First-principles data

Calculations on GaAl<sub>2</sub>N<sub>3</sub> (space group #44) (uniaxial [001] strain of +1.5%) with DD-r2SCANH yield a calculated band gap E<sub>g</sub> of 5.2 eV. In the lab, GaAl2N3 (alloy, P63mc) shows a band gap of 4.87 eV (film, optical transmittance and reflectance).
With DD-RSH-CAM, we obtain for KGdPo<sub>2</sub> (space group #194) a calculated band gap E<sub>g</sub> of 1.4 eV.